{"formula": "ordered K0.5Na0.5Ta0.5Nb0.5O3", "sg": "Pmm2", "xc": "MACE-MPA-0 (machine-learned potential)", "E_form [eV per atom]": -2.69}
{"formula": "MgZn2Se3 (11-20) surface", "sg": "P3m1", "case": "4.1-Å-thick slab", "xc": "HSE06", "CBM depth below vacuum [eV]": 3.04}
{"formula": "ordered Cd0.8Hg0.2Te (100) surface", "sg": "Imm2", "case": "4.6-Å-thick slab", "xc": "r2SCAN", "remark": "doubtful: it includes the strain energy of another functional's geometry", "surface energy γ [J m⁻²]": 0.21}
{"formula": "ordered ZnSe0.5S0.5 (100) surface", "sg": "Pmn21", "case": "7.8-Å-thick slab", "xc": "PBEsol", "IP [eV]": 6.01}
{"formula": "TlVO3 (010) surface", "sg": "Pbcm", "case": "5.5-Å-thick slab", "xc": "PBEsol", "surface energy γ [J m⁻²]": 0.21}
{"formula": "ordered Sn0.5Si0.125Ge0.375", "sg": "Pm", "case": "point defect V_Sn⁰ (site 1 of 4), 32-atom simulation cell", "xc": "LDA", "electronic density of states near the Fermi level (within about 0.4 eV) [states/eV per atom]": 0.287}
{"formula": "BaCdSbF", "sg": "P4/nmm", "xc": "PBE", "calculated widest DOS gap near the Fermi level E_F [eV]": 0.306, "calculated gap between the highest occupied and lowest unoccupied levels [eV]": 0.306}
{"formula": "reidite (ZrSiO4)", "xc": "PBEsol", "mean atomic volume [Å³/atom]": 9.8, "measured": "volume 9.81 Å³/atom (diffraction)"}